First-principles data

Calculations on cubic KAlO2 with HSE06@PBE yield a calculated band gap Eg of 4.61 eV. With PBE, we obtain for orthorhombic HfWO5 in Pmn21, No. 31 (pressure: 4 GPa) a calculated band gap Eg of 0.89 eV. With HSEsol, we obtain for tetragonal Pb2SnTiO6 in P4mm, No. 99 ((001) biaxial strain, ε = -3%) a calculated band gap Eg of 3.00 eV. Calculations on MgZnO2 in P3m1 (-1% uniaxial strain along [0001]) with PBE yield a calculated band gap Eg of 1.72 eV. As measured, MgZnO2 (alloy, P63mc) has a band gap of 4.5 eV (film). With LDA, we obtain for monoclinic GeSiO4 in C2, No. 5 a calculated band gap Eg of 4.14 eV. With HSE06@PBE, we obtain for antifluorite Be2C (+2.4% biaxial strain in (110), no Poisson relaxation) a calculated band gap Eg of 1.77 eV. Calculations on monoclinic GeSiN2O in Cc, No. 9 with PBEsol+D3(BJ) yield a calculated band gap Eg of 3.86 eV. With LDA, we obtain for monoclinic Tl3AsSe2S in Cm, No. 8 (uniaxial strain ∥ [001]: +1.6%, transverse dimensions constant) a calculated band gap Eg of 0.26 eV. With GW (G0W0 from LDA), we obtain for orthorhombic BaTiO3 in Amm2, No. 38 a calculated band gap Eg of 3.80 eV. Experiment gives BaTiO3 (P4mm) a band gap of 3.2 eV. With r2SCAN+SOC, we obtain for tetragonal SnO2 in P42/nmc, No. 137 (lattice fixed to that of ZrO2) a calculated band gap Eg of 1.60 eV. In experiments on unstrained SnO2 (P42/mnm), the band gap is 3.62 eV (300 K). With HSE06@PBE, we obtain for monoclinic Si2CO6 in C2, No. 5 a calculated band gap Eg of 8.45 eV. Calculations on InGaN2 in P3m1 with GW (G0W0 from PBE) yield a calculated band gap Eg of 0.92 eV. As measured, In0.5Ga0.5N (alloy, wurtzite, P63mc) has a band gap of 1.75 eV (film, 295 K, optical absorption). With GW (G0W0 from PBE), we obtain for trigonal Ca2AsCl in P3m1, No. 156 ((0001) biaxial strain, ε = +3%) a calculated band gap Eg of 2.72 eV. With PW91, we obtain for Sc4AlN5 in R-3m (+2% biaxial strain in the (0001) plane) a calculated band gap Eg of 0.17 eV. With PBEsol, we obtain for Li2MgMn3O8 in R-3m (-2.4% biaxial strain in the (0001) plane) a calculated band gap Eg of 0.69 eV. With HSE06@PBE, we obtain for monoclinic Li6Hf2O7 in C2/c, No. 15 ((001) biaxial strain, ε = -1.5%) a calculated band gap Eg of 5.96 eV. With PBE0@PBE, we obtain for Pb2Si3C5 in Cm (on the lattice of Sn2Si3C5) a calculated band gap Eg of 2.31 eV. With PBEsol, we obtain for hexagonal Tl3InGa2C3 in P-62m, No. 189 a calculated band gap Eg of 0.00 eV. With HSE06@PBE, we obtain for orthorhombic KBiSn2O6 in Amm2, No. 38 (+2% uniaxial strain parallel to [010]) a calculated band gap Eg of 2.45 eV. Calculations on tetragonal AlNbO4 in P-4m2, No. 115 with r2SCAN0 yield a calculated band gap Eg of 4.76 eV. Calculations on monoclinic NiAsS3 in C2/m, No. 12 with rev-vdW-DF2 yield a calculated band gap Eg of 0.00 eV. With PBE, we obtain for orthorhombic BaPbHf2O6 in Pmm2, No. 25 (+1.6% uniaxial strain parallel to [001]) a calculated band gap Eg of 3.41 eV. Calculations on rhombohedral Ga3AlO6 in R3, No. 146 ((0001) biaxial strain, ε = +1%) with PBE0@PBE yield a calculated band gap Eg of 5.20 eV. In experiments on Al0.5Ga1.5O3 (alloy, monoclinic beta, C2/m), the band gap is 5.15 eV (film, XPS energy loss onset). With HSE06@PBE, we obtain for trigonal In4TeSeS2 in P3m1, No. 156 (P3m1 ordering, 0% unlike pairs) a calculated band gap Eg of 0.72 eV.